Calculated properties

With TM, we obtain for L12 Fe3Ge a D(E) averaged from about 0.2 eV below to about 0.2 eV above EF of 0.660 states/eV per atom, a mean magnitude of the group velocity on the Fermi surface of 2.822 10⁵ m/s, a spin polarization around the Fermi energy of -39.91 % and a maximum local spin moment of 2.187 μB. In experiments on it, the ordered moment is 2.2 μB (for Fe, magnetization and Mossbauer spectroscopy).
Calculations on rhombohedral ZnCo2RhSc4 in No. 166 with r2SCAN+rVV10 (remark: doubtful: a missing or small moment may come from starting with too little spin, or none) yield a D(E) averaged from about 0.2 eV below to about 0.2 eV above EF of 0.475 states/eV per atom.
With LDA, we obtain for orthorhombic AlCo5IrMo in No. 38 (biaxial ε∥ = -0.5%, (100) plane) (remark: doubtful: the average over energy may be far from the value at the Fermi level itself, and can even change the other way) a D(E) averaged from about 0.2 eV below to about 0.2 eV above EF of 1.226 states/eV per atom.
Calculations on orthorhombic MoP2 in No. 36 (+1.5% axial strain in the [100] direction) with vdW-DF-cx yield a D(E) averaged from about 0.2 eV below to about 0.2 eV above EF of 0.181 states/eV per atom.
Calculations on MoTaS2Se2 in P-6m2 with r2SCAN+D3(BJ) yield a D(E) averaged from about 0.2 eV below to about 0.2 eV above EF of 0.455 states/eV per atom.
With r2SCAN+rVV10, we obtain for In in I4/mmm a D(E) averaged from about 0.2 eV below to about 0.2 eV above EF of 0.424 states/eV per atom and a mean magnitude of the group velocity on the Fermi surface of 15.93 10⁵ m/s.
Calculations on tetragonal SnPt2U2 in No. 127 with LDA yield a D(E) averaged from about 0.2 eV below to about 0.2 eV above EF of 2.864 states/eV per atom, a spin polarization around the Fermi energy of 75.31 % and a maximum local spin moment of 1.600 μB.
Calculations on cubic NiCuRb2F6 in No. 225 with r²SCAN yield a D(E) averaged from about 0.2 eV below to about 0.2 eV above EF of 0.612 states/eV per atom, a spin polarization around the Fermi energy of -42.34 % and a maximum local spin moment of 1.619 μB.
With LDA+U, we obtain for trigonal La2BaSe3 in No. 164 a D(E) averaged from about 0.2 eV below to about 0.2 eV above EF of 0.439 states/eV per atom.
Calculations on trigonal PdSrPO6 in No. 149 with r2SCAN+rVV10 (remark: doubtful: the average over energy may be far from the value at the Fermi level itself, and can even change the other way) yield a D(E) averaged from about 0.2 eV below to about 0.2 eV above EF of 0.578 states/eV per atom.
With optPBE-vdW, we obtain for tetragonal Al5Co4Mn in No. 123 (in the MnCo4Ga5 lattice) a D(E) averaged from about 0.2 eV below to about 0.2 eV above EF of 0.423 states/eV per atom, a spin polarization around the Fermi energy of 4.70 % and a maximum local spin moment of 2.180 μB.
Calculations on antiperovskite Lu3AlC in Pm-3m with LAK yield a D(E) averaged from about 0.2 eV below to about 0.2 eV above EF of 0.106 states/eV per atom.
With r²SCAN, we obtain for YMnNiP2 in I-4m2 a D(E) averaged from about 0.2 eV below to about 0.2 eV above EF of 0.680 states/eV per atom.
With HISS, we obtain for cubic PdCr3 in No. 223 a D(E) averaged from about 0.2 eV below to about 0.2 eV above EF of 0.629 states/eV per atom.
Calculations on tetragonal Ir3FeTa4 in No. 139 with optB88-vdW yield a D(E) averaged from about 0.2 eV below to about 0.2 eV above EF of 0.895 states/eV per atom.
Calculations on orthorhombic RhN2 in No. 58 with LDA yield a D(E) averaged from about 0.2 eV below to about 0.2 eV above EF of 0.541 states/eV per atom.
Calculations on KScNb2O6 in I-42m with GGA-PBEsol yield a D(E) averaged from about 0.2 eV below to about 0.2 eV above EF of 0.602 states/eV per atom.
Calculations on cubic Co5Ti in No. 216 (in the HfCo5 lattice) with mBEEF (remark: doubtful) yield a D(E) averaged from about 0.2 eV below to about 0.2 eV above EF of 0.931 states/eV per atom, a spin polarization around the Fermi energy of -59.22 % and a maximum local spin moment of 1.959 μB.
With SCAN, we obtain for monoclinic W2N3Br3 in No. 6 a D(E) averaged from about 0.2 eV below to about 0.2 eV above EF of 0.348 states/eV per atom.
Calculations on tetragonal Al2Cu4Y in No. 139 with HSE06 yield a D(E) averaged from about 0.2 eV below to about 0.2 eV above EF of 0.294 states/eV per atom.
Calculations on BaAgGa6 in P4/mmm with r²SCAN (remark: doubtful) yield a D(E) averaged from about 0.2 eV below to about 0.2 eV above EF of 0.311 states/eV per atom.
With HSE06, we obtain for ZnAuSb in P63mc a D(E) averaged from about 0.2 eV below to about 0.2 eV above EF of 0.290 states/eV per atom.
Calculations on tetragonal NiSr3N2O in No. 123 with SOGGA (remark: not the ground state) yield a D(E) averaged from about 0.2 eV below to about 0.2 eV above EF of 0.245 states/eV per atom, a spin polarization around the Fermi energy of -8.56 % and a maximum local spin moment of 0.901 μB.
Calculations on cubic Ni3Si in No. 221 (biaxial ε∥ = -1%, (110) plane) with HSE06 yield a D(E) averaged from about 0.2 eV below to about 0.2 eV above EF of 0.319 states/eV per atom, a mean magnitude of the group velocity on the Fermi surface of 1.967 10⁵ m/s, an elastic strain energy of 2.859 meV atom⁻¹ and a mean biaxial stress (tension positive) of -4.477 GPa.
With HSE06, we obtain for orthorhombic NiOBr in No. 59 (in the TiOBr lattice) a D(E) averaged from about 0.2 eV below to about 0.2 eV above EF of 0.290 states/eV per atom, a spin polarization around the Fermi energy of 100 % and a maximum local spin moment of 1.362 μB.
Calculations on tetragonal Pt3ReSc2Si4 in No. 115 with HSE12 yield a D(E) averaged from about 0.2 eV below to about 0.2 eV above EF of 0.262 states/eV per atom.
Calculations on cubic In2Lu6O in No. 225 (biaxial ε∥ = +2%, (001) plane) with WC yield a D(E) averaged from about 0.2 eV below to about 0.2 eV above EF of 0.906 states/eV per atom.
With LDA, we obtain for orthorhombic NiGe (biaxial ε∥ = +1%, (001) plane) a D(E) averaged from about 0.2 eV below to about 0.2 eV above EF of 0.288 states/eV per atom.
With MS0, we obtain for Nb3MoRu2 in P4/mmm (-0.75% uniaxial strain along [001]) (remark: doubtful: the k-mesh, or the interpolation on it, may be too coarse) a D(E) averaged from about 0.2 eV below to about 0.2 eV above EF of 0.702 states/eV per atom.
Calculations on tetragonal Ir2VTiY in No. 119 with LAK yield a D(E) averaged from about 0.2 eV below to about 0.2 eV above EF of 0.695 states/eV per atom.
With r²SCAN, we obtain for monoclinic Cu4AgRh3 in No. 10 a D(E) averaged from about 0.2 eV below to about 0.2 eV above EF of 0.771 states/eV per atom.
Calculations on tetragonal AgNb3 in No. 129 with HSE06 yield a D(E) averaged from about 0.2 eV below to about 0.2 eV above EF of 0.665 states/eV per atom.